Task: estimate the r2SCAN+rVV10 result for F₄Sn (space group I4/mmm, no. 139).
Answer: electron DOS mass m_de 0.57 mₑ, CB effective density of states at 300 K 1.1e+19 per cm³, effective mass (holes) 3.8 mₑ, hole density-of-states effective mass 8.8 mₑ, VB effective density of states at 300 K 6.5e+20 per cm³ and splitting of the top two valence bands 0.00 eV

Q: What does r2SCAN give for FeRh₂Si (space group I4/mmm, no. 139)?
A: The Rh–Fe nearest-neighbor distance is 2.58 Å and the Rh–Si nearest-neighbor distance is 2.58 Å.

Q: What does r2SCAN give for EuLi₂O₄Si (space group P3₁21, no. 152)?
A: The magnetization M is 0.88 μB/atom.

Q: What does r2SCAN give for O₈P₂Ta (space group Pnma, no. 62)?
A: The total spin magnetic moment with spin-orbit coupling is 1.00 μB per formula unit.

Task: estimate the r2SCAN result for GaLa₂Sn₂ (space group C2/m, no. 12).
Answer: DOS at the Fermi level (SOC included) 0.17 per eV per atom

Q: What does r2SCAN give for OSSrZn (space group Pnma, no. 62)?
A: The electric field gradient V_zz at S is -5.29 ×10²¹ V/m², the asymmetry parameter of the electric field gradient at S is 1, the abs(C_Q) for S is 8.88 MHz and the highest ν_NQR(S) is 5.13 MHz.

Task: estimate the r2SCAN+U result for Rb2Pu(BO3)2 (space group R-3m).
Answer: average QTAIM atomic volume of Rb 23.6 Å^3, average QTAIM atomic volume of Pu 16.2 Å^3, average QTAIM atomic volume of B 1.7 Å^3 and average QTAIM atomic volume of O 16.3 Å^3

Q: What does r2SCAN give for Pt₆SbV (space group P4/mmm, no. 123)?
A: The distance between nearest platinum atoms is 2.75 Å, the V–Pt nearest-neighbor distance is 2.75 Å and the Pt–Sb nearest-neighbor distance is 2.80 Å.

Q: What does r2SCAN give for AlTiZr (space group P6₃/mmc, no. 194)?
A: The absorptive part of the interband relative permittivity at 0.5 eV is 22, the absorptive part of the interband relative permittivity at 0.75 eV is 23, the absorptive part of the interband relative permittivity at 1 eV is 32, the absorptive part of the interband relative permittivity at 1.25 eV is 27, the absorptive part of the interband relative permittivity at 1.5 eV is 27 and the absorptive part of the interband relative permittivity at 2 eV is 20.

Q: What does r2SCAN give for Pd2AgZn5 (space group I4/mmm)?
A: The ρλ along the worst axis is 9.23 ×10⁻¹⁶ Ω m².

Task: estimate the r2SCAN+rVV10 result for Ba₂SrTe₂ (space group P4/mbm, no. 127).
Answer: electric field gradient V_zz at Ba -4.41 ×10²¹ V/m², asymmetry parameter of the electric field gradient at Ba 0.32, abs(C_Q) for Ba 25.2 MHz, highest ν_NQR(Ba) 12.8 MHz, electric field gradient V_zz at Sr -5.26 ×10²¹ V/m² and asymmetry parameter of the electric field gradient at Sr 0.00

Task: estimate the r2SCAN result for AlAu₂Y₂ (space group P4/mbm, no. 127).
Answer: absorptive part of the interband relative permittivity at 3 eV 12 and absorptive part of the interband relative permittivity at 5 eV 6.0

Task: estimate the r2SCAN+U result for Ag₂FeKO₈V₂ (space group P3̄, no. 147).
Answer: maximum sphere-projected spin moment 4.03 μB
In experiments on Ag2FeKO8V2 (P-3), the ordered moment is 3 μB (for Fe, 1.5 K, neutron powder diffraction).

Q: What does r2SCAN+U give for Cl₆FLi₄V (space group R3m, no. 160)?
A: The in-plane (ab) electron effective mass is 8.1 mₑ and the effective electron mass in the c direction is 9.1 mₑ.

Task: estimate the r2SCAN result for CuErS₃Sr (space group Cmcm, no. 63).
Answer: formation energy -1.96 eV per atom

Task: estimate the r2SCAN result for PbPdF5 (space group C2/c).
Answer: 6s orbital population per Pb atom (occupied states) 1.9, DOS-weighted average of E − E_VBM over occupied Pb 6s states -5.19 eV, 6p orbital population per Pb atom (occupied states) 0.6, DOS-weighted average of E − E_VBM over occupied Pb 6p states -4.08 eV, 4d orbital population per Pd atom (occupied states) 7.9 and DOS-weighted average of E − E_VBM over occupied Pd 4d states -2.82 eV

Task: estimate the r2SCAN shifted to the HSE06 gap + SOC result for F₈Pb₂Zr (space group Pnma, no. 62).
Answer: refractive index n (λ → ∞) 1.78, optical dielectric constant 3.17, real refractive index (589 nm) 1.81, optical birefringence (λ → ∞) 0.019, birefringence Δn at 589 nm 0.021 and Abbe no. 42

Q: What does r2SCAN give for La6Fe2Zn (space group Immm)?
A: The La 5d partial density of states at the Fermi level per eV per La atom is 0.72, the La 4f partial density of states at the Fermi level per eV per La atom is 0.092, the Fe 3d partial density of states at the Fermi level per eV per Fe atom is 0.60 and the Zn 3d partial density of states at the Fermi level per eV per Zn atom is 0.010.

Task: estimate the r2SCAN result for Sr2Au4InSi3 (space group P-4m2).
Answer: elastic modulus c11 131 GPa, elastic modulus c12 49.6 GPa, elastic modulus c13 74.2 GPa, elastic modulus c33 132 GPa, elastic modulus c44 35.1 GPa and elastic modulus c66 30.2 GPa

Task: estimate the r2SCAN result for Ga₇PtSr₂ (space group P4̄m2, no. 115).
Answer: DOS at the Fermi level (SOC included) 0.34 per eV per atom

Q: What does r2SCAN give for NOTa (space group I4₁md, no. 109)?
A: The elastic modulus c11 is 479 GPa, the elastic modulus c12 is 130 GPa, the elastic modulus c13 is 164 GPa, the elastic modulus c33 is 231 GPa, the elastic modulus c44 is 49.1 GPa and the elastic modulus c66 is 67.8 GPa.

Q: What does r2SCAN+rVV10 give for BaIrSb₂ (space group Cmcm, no. 63)?
A: The absorptive part of the interband relative permittivity at 0.5 eV is 39, the absorptive part of the interband relative permittivity at 0.75 eV is 34, the absorptive part of the interband relative permittivity at 1 eV is 26, the absorptive part of the interband relative permittivity at 1.25 eV is 17, the absorptive part of the interband relative permittivity at 1.5 eV is 15 and the absorptive part of the interband relative permittivity at 2 eV is 13.

Task: estimate the r2SCAN result for BFeLaN (space group P4/nmm, no. 129).
Answer: 5d orbital population per La atom (occupied states) 1.7, La 5d-band center vs. E_F (occupied states) -3.20 eV, 4f orbital population per La atom (occupied states) 0.2, La 4f-band center vs. E_F (occupied states) -2.41 eV, 3d orbital population per Fe atom (occupied states) 6.7 and Fe 3d-band center vs. E_F (occupied states) -2.16 eV

Task: estimate the r2SCAN+rVV10 shifted to the HSE06 gap result for C₁₂H₁₁ClN₂O₈ (space group C2/c, no. 15).
Answer: refractive index n at 589 nm for polarisation normal to (100) 1.51, refractive index along the b axis at 589 nm 1.81 and RI at 589 nm (along c) 1.84

Task: estimate the r2SCAN+rVV10 result for C₁₄H₁₃BrCl₂N₂O₂PtS (space group P1̄, no. 2).
Answer: 4p orbital population per Br atom (occupied states) 5.0, DOS-weighted average of E − E_VBM over occupied Br 4p states -2.58 eV, 3p orbital population per Cl atom (occupied states) 5.5 and DOS-weighted average of E − E_VBM over occupied Cl 3p states -2.04 eV

Q: What does r2SCAN give for GeLa₂Mn₂Si (space group P4mm, no. 99)?
A: The average volume per atom is 22.5 A^3/atom.

Q: What does r2SCAN give for Ba₂O₆TaTl (space group I4/m, no. 87)?
A: The splitting of the top two valence bands is 0.00 eV.

Q: What does r2SCAN give for Sc3MgIr8 (space group P3m1)?
A: The spectral position of the reflectivity minimum is 700 nm and the reflectivity at the dip wavelength is 61 %.

Q: What does r2SCAN+rVV10 give for Bi2Te2S (space group P21/m)?
A: The elastic modulus c44 is 15.1 GPa, the elastic modulus c55 is 10.4 GPa, the elastic modulus c66 is 12.2 GPa, the elastic modulus c15 is -3.0 GPa, the elastic modulus c25 is -2.1 GPa and the elastic modulus c35 is 1.1 GPa.

Q: What does r2SCAN give for ScHf2NiCu2Al3 (space group Amm2)?
A: The absorption cross section per particle volume (C_abs/V) for a small sphere immersed in water, 400 to 700 nm is 15 μm²/μm³ and the absorption cross section per particle volume (C_abs/V) for a small sphere immersed in water, 700 to 1350 nm is 6.0 μm²/μm³.

Task: estimate the r2SCAN result for NbO₅Sb (space group C2/c, no. 15).
Answer: modulus of rigidity 101 GPa, Young's modulus E 259 GPa, ν 0.29, calculated density 5.72 g cm⁻³, hydrostatic bulk modulus 198 GPa and A_U 2.2

Task: estimate the r2SCAN+U result for MnO₈P₂V (space group P2₁/m, no. 11).
Answer: modulus of rigidity 42.2 GPa, Young's modulus E 99.8 GPa, ν 0.18, calculated density 3.46 g cm⁻³, hydrostatic bulk modulus 50.0 GPa and A_U 0.72